Y3NbO7 [Cmcm]
functional: PBEsol
bulk elastic modulus: 149 GPa

Al₂Ga₂SbAs₃ [Pmm2]
functional: HSE06
remark: without LO-TO splitting
highest optical phonon frequency at Γ: 380 cm-1

BaPbBr₄ [P1̄]
functional: r²SCAN+rVV10
calculated band gap: 3.2 eV

SrCoS₂O₈ [C2/m]
functional: LDA+U
maximum site-projected spin moment: 2.734 μ_B

SrAgRhH₆ [F4̄3m]
functional: LMBJ
calculated band gap: 3.3 eV

KFeO6Cl [P312]
functional: r²SCAN+rVV10
atomic volume: 13 Å³/atom

LiNbO3-type magnesium metasilicate, at p = 3 GPa
functional: PBEsol
remark: without LO-TO splitting
highest optical phonon frequency at Γ: 848 cm-1
experiment: MgSiO3 (R-3) at ambient pressure: highest zone-centre phonon = 802 cm⁻¹ (powder, 293 K, Raman spectroscopy)

SnSiS₄ [I4̄]
functional: PET-OMAD-S (machine-learned potential)
elastic tensor component C44: 19.77 GPa
Poisson's ratio (Hill): 0.237
speed of sound (longitudinal, polycrystalline): 3.357 km/s
polycrystalline transverse sound velocity: 1.971 km/s
θD from the mean sound velocity: 223.1 K

PbNbP2O8 [C2/m]
functional: SevenNet-0 (machine-learned potential)
Hill shear modulus: 25.04 GPa
Hill-averaged Young's modulus: 62.47 GPa
Poisson's ratio (Hill): 0.247
speed of sound (longitudinal, polycrystalline): 3.996 km/s
polycrystalline transverse sound velocity: 2.315 km/s
θD from the mean sound velocity: 313.6 K

Mg₃Zn₃Se₅Te [P3m1]
functional: r²SCAN
remark: without LO-TO splitting
highest optical phonon frequency at Γ: 328 cm-1

Fr2LaInI6 [Fm-3m]
functional: r²SCAN+D3(BJ)-ATM
atomic volume: 53 Å³/atom

RaSe2 [C2/c]
functional: PBEsol
atomic volume: 34 Å³/atom